{"formula": "Th2CuCH2", "sg": "#71", "xc": "r²SCAN", "mean atomic volume [Å³ per atom]": 15.7}
{"formula": "CsPbSb", "sg": "#36", "case": "temperature: 600, doping: 20", "xc": "scattering in proportion to the density of states in r2SCAN with spin-orbit coupling", "thermoelectric power for 10²⁰ electrons/cm³ at 600 K assuming a relaxation time inversely proportional to the density of states [μV K⁻¹]": -175, "p-type Seebeck coefficient S (10²⁰ cm⁻³, 600 K, DOS-proportional scattering) [μV K⁻¹]": 117}
{"formula": "Ra2ZnTeO6", "sg": "#225", "xc": "r2SCAN, of the electrons alone, at long wavelengths", "refractive index n": 2.119, "birefringence": 0.000}
{"formula": "Cs2InBiH2", "sg": "#44", "case": "gap: own, wavelength: 589, thickness: 500", "xc": "r²SCAN", "computed absorption onset relative to the band gap [eV]": 0.11, "computed EP at the smallest direct gap [eV]": 0.27, "variation of the optical absorption onset with polarisation [eV]": 0.47, "α at λ = 589 nm [per μm]": 13.68, "theoretical maximum solar cell efficiency for a film 500 nm thick [%]": 28.8, "refractive index at 589 nm": 3.30}
{"formula": "Cu3BeScTe4", "sg": "#215", "xc": "r²SCAN", "mean atomic volume [Å³ per atom]": 23.8}
{"formula": "La2H3", "sg": "R-3m", "xc": "r2SCAN+rVV10", "density [g/cm3]": 5.47, "cohesive energy Ec [eV atom⁻¹]": 3.64, "N(EF) [per eV per atom]": 0.328}
{"formula": "KLaGeS4", "sg": "#4", "xc": "r2SCAN+rVV10", "formation enthalpy [eV atom⁻¹]": -1.53}
{"formula": "SrMgC", "sg": "#62", "xc": "r2SCAN+rVV10", "formation enthalpy [eV atom⁻¹]": 0.31}
{"formula": "CaPdF4", "sg": "#140", "xc": "r²SCAN", "shear modulus μ [GPa]": 35, "modulus of elasticity in tension [GPa]": 92}
{"formula": "SnIF", "sg": "#156", "xc": "r²SCAN", "mean atomic volume [Å³ per atom]": 26.0}
{"formula": "tetragonal cobalt monoselenide", "sg": "#129", "xc": "r²SCAN", "mean atomic volume [Å³ per atom]": 19.3, "measured": "CoSe (P63/mmc): volume 15.12 Å³/atom (diffraction)"}
{"formula": "Nb2CS2", "sg": "#166", "xc": "r2SCAN, for the best-conducting or the mean polarisation", "lowest plasmon energy (best-conducting or mean polarization) [eV]": 22.18}